We ran DFT-PBEsol on La2Ru3Fe3Si4 (P2/m) (-0.5% uniaxial strain along [010]) and found that its calculated band gap is 0.00 eV.
When monoclinic ordered Ge1.5Si1.5N4 (C2) ((001) biaxial strain, ε = -3%) is calculated with DFT-PBEsol, the lattice constant a is 9.084 Å, the lattice constant b is 6.439 Å, the lattice constant c is 6.531 Å, the density is 4.922 g/cm³, the mean distance to the nearest neighbour is 1.741 Å and the shortest distance from Si to its first shell of neighbours is 1.714 Å.
When trigonal Ga3NPAs (P3m1) is calculated with DFT (LDA), the density of states within about 0.2 eV of the Fermi level is 0.089 states/eV per atom.
We ran MACE-MPA-0 (machine-learned potential) on trigonal TaNb2P3 (P-3m1) and found that its volume is 15.1 Å³ per atom.
We ran DFT-PBEsol on monoclinic ordered Mg0.25Hg0.75O (Pm) and found that its density is 8.962 g/cm³, its mean distance to the nearest neighbour is 2.115 Å, its lattice constant a is 5.850 Å, its lattice constant b is 3.501 Å, its lattice constant c is 6.243 Å and its β of the conventional cell is 90.32 °.
When rock-salt HfC is calculated with DFT-PBE, the volume is 12.6 Å³ per atom.
When cubic double perovskite Ba2CaOsO6 (at 6 GPa) is calculated with TPSS, the net moment is 0.20 μB per atom.
We ran MACE-MPA-0+D3(BJ) (machine-learned potential) on monoclinic Hf3Si3N8 (C2) and found that its shear modulus (Hill average) is 53.29 GPa, its Young's modulus (Hill average) is 145.1 GPa, its Poisson's ratio (Hill average) is 0.361, its longitudinal speed of sound in a polycrystal is 5.713 km/s, its transverse speed of sound in a polycrystal is 2.661 km/s and its elastic Debye temperature is 394.9 K.
We ran DFT (LDA) on Ga3InN4 (Cmmm) and found that its energy of formation is -0.24 eV per atom.
When rhombohedral ordered In0.5Ga1.5O3 (R-3) (R-3 site ordering, fraction of unlike pairs = 50%) is calculated with GFN1-xTB (tight binding), the energy relative to the R3 order is 6.598 meV/atom.
We ran HSEsol on cubic perovskite CsPbF3 and found that its calculated smallest direct gap is 3.293 eV.
We ran PBE+D3(BJ) on hexagonal WSeS (P-6m2) and found that its density is 8.772 g/cm³, its mean distance to the nearest neighbour is 2.462 Å, its lattice constant a is 3.215 Å, its lattice constant c is 24.94 Å and its mean distance from the W site to its 6 nearest neighbours is 2.472 Å.
When monoclinic HfMoN2 (C2/m) is calculated with DFT-PBEsol, the lattice constant a is 12.46 Å, the lattice constant b is 2.985 Å, the lattice constant c is 7.642 Å, the density is 11.70 g/cm³, the mean distance to the nearest neighbour is 2.185 Å and the β of the conventional cell is 115.0 °.
When monoclinic Ti3Nb2Ru5 (P2/m) (uniaxial strain ∥ [100]: -0.8%) is calculated with DFT-PBEsol, the volume is 14.6 Å³ per atom.
Experiment gives unstrained Si3N4 (P31c) a volume of 10.49 Å³/atom (diffraction). We ran PET-OMAD-S (machine-learned potential) on α-Si3N4 ((0001) biaxial strain, ε = +0.75%) and found that its volume is 10.7 Å³ per atom.
We ran PET-OMat-S (machine-learned potential) on scheelite CaWO4 ((001) biaxial strain, ε = -2%) and found that its energy relative to the unstrained cell is 5.927 meV/atom and its mean in-plane stress, positive in tension is -3.663 GPa.
When tetragonal Ba3HfSn2O9 (P4/mmm) is calculated with SevenNet-0 (machine-learned potential), the energy of formation is -2.63 eV per atom.
When orthorhombic ordered W0.25Mo0.75N (Pmm2) is calculated with DFT-PBEsol, the density is 10.99 g/cm³ and the mean distance to the nearest neighbour is 2.157 Å.
We ran DFT-PBE on orthorhombic Pt5Ni3 (Cmm2) (+2% biaxial strain parallel to (100), zero out-of-plane strain) and found that its mean distance to the nearest neighbour is 2.674 Å, its shortest distance from Ni to its first shell of neighbours is 2.629 Å and its longest distance from Ni to its first shell of neighbours is 2.906 Å.
In the lab, unstrained MgSiO3 (enstatite, Pbca) shows a band gap of 8.8 eV (300 K, normal-incidence specular reflectance). When LiNbO3-type MgSiO3 (uniaxial strain ∥ [1-100]: -0.8%) is calculated with DFT-PBEsol, the calculated band gap is 5.47 eV.
We ran DFT (LDA) on hexagonal TaMoSe4 (P-6m2) (remark: doubtful: it includes the strain energy of another functional's geometry) and found that its energy of formation is -0.76 eV per atom.
We ran DFT-PBEsol on orthorhombic Cd2ZnS2Se (Imm2) ((010) biaxial strain, ε = -0.8%) and found that its energy relative to the unstrained cell is 1.050 meV/atom and its mean in-plane stress, positive in tension is -0.789 GPa.
We ran SevenNet-l3i5+D3(BJ) (machine-learned potential) on monoclinic ScAlO3 (Cm) (+2% biaxial strain parallel to (100), zero out-of-plane strain) and found that its energy relative to the unstrained cell is 6.902 meV/atom and its mean in-plane stress, positive in tension is 4.982 GPa.
When rhombohedral H2TaSbS6 (R3) is calculated with PBE+D3(BJ), the energy of formation is -0.23 eV per atom.
When CdZnSe2 (P-4m2) is calculated with DFT-PBE, the energy of formation is -0.63 eV per atom.
As measured, NaNbO3 (Pm-3m) has a band gap of 3.29 eV (cubic perovskite). We ran PBE0@PBE on cubic NaNbO3 and found that its calculated band gap is 4.20 eV.
When rhombohedral Zr3Si3N8 (R-3m) (lattice fixed to that of Zr3Ge3N8) is calculated with DFT-PBEsol (remark: without LO-TO splitting), the top optical phonon is 796 cm⁻¹.
We ran WC on orthorhombic Hf3Ta5N8 (Pmm2) (remark: doubtful: it includes the strain energy of another functional's geometry) and found that its energy of formation is -1.73 eV per atom.
When monoclinic ordered GaSe0.875S0.125 (Cm) (shear strain of +0.75% between the [100] and [010] directions) is calculated with PBE+D3(BJ), the calculated smallest direct gap is 0.855 eV.
When tetragonal YPt2Si2 (P4/nmm) is calculated with DFT-PBEsol, the density of states within about 0.2 eV of the Fermi level is 0.492 states/eV per atom.
When monoclinic CoRuNi2Ge4 (Pm) (uniaxial strain ∥ [010]: +2.4%) is calculated with DFT-PBEsol, the density of states within about 0.2 eV of the Fermi level is 0.375 states/eV per atom, the energy relative to the unstrained cell is 1.785 meV/atom and the uniaxial stress, positive in tension is 1.861 GPa.
We ran DFT-PBEsol on hexagonal Li2MnCr3O8 (P63mc) (remark: doubtful: it includes the strain energy of another functional's geometry) and found that its energy of formation is -2.16 eV per atom.